r²SCAN run on CuNbRu2 (P4/mmm) finished: mean density of states in a window of roughly ±0.4 eV centred on EF = 0.865 states/eV per atom
DD-r2SCANH run on BaO8P2Si (C2/m), S_O center (4-fold site), 1/24 substitution finished: calculated largest spacing between adjacent energy levels near the Fermi level = 8.461 eV, calculated highest occupied to lowest unoccupied eigenvalue gap = 8.461 eV
HSE06 run on FrScSe2(11-20) (P6_3/mmc), 4.0-Å-thick slab finished: CBM depth below vacuum = 1.9 eV
r2SCAN+SOC run on As3B2In2Sb(010) (Cm), 9.3-Å-thick slab finished: calculated E_gap = 0.4 eV
HSE06 run on Mg5Ni (P-62m), Mg_Ni^{0} center, 36-atom supercell finished: mean density of states in a window of roughly ±0.4 eV centred on EF = 0.316 states/eV per atom
r²SCAN run on Al11Re4 (P-1), C_i^{0} center, Re-rich case, periodic cell with 30 atoms finished: formation enthalpy = 1.5 eV
HSE06 run on Lu2Si2O7 (C2/m), Mo substituting for Si, 1 in 6 finished: calculated largest spacing between adjacent energy levels near the Fermi level = 3.187 eV, calculated highest occupied to lowest unoccupied eigenvalue gap = 3.187 eV, total magnetic moment per cell = 2 Bohr magnetons, maximum spin magnetic moment on a single atom = 1.100 Bohr magnetons [measured: undoped Lu2Si2O7 (C2/m): optical gap 7.15 eV (10 K, exciton peak in synchrotron VUV luminescence excitation)]
revTPSS run on Ge7Sn5 (P3) finished: mean density of states in a window of roughly ±0.4 eV centred on EF = 0.117 states/eV per atom
WC run on Al4As3P (I-42m), Al_As^{0} center (site 2 of 2), relative to the pure elements, supercell of 64 atoms (remark: doubtful: it includes the strain energy of another functional's geometry) finished: formation enthalpy = 3.8 eV
HSE06 run on Ga2In3N5 (I-4m2) finished: calculated largest spacing between adjacent energy levels near the Fermi level = 1.144 eV, calculated highest occupied to lowest unoccupied eigenvalue gap = 1.144 eV
PBEsol run on TaVCrC2 (R3m), (11-20) surface, 8.9 Å film (remark: doubtful) finished: maximum spin magnetic moment on a single atom = 1.049 Bohr magnetons
TM run on Ag2CdSiS3Te (Cm), (010) surface, 7.9 Å film finished: calculated direct gap Eg,dir = 1.768 eV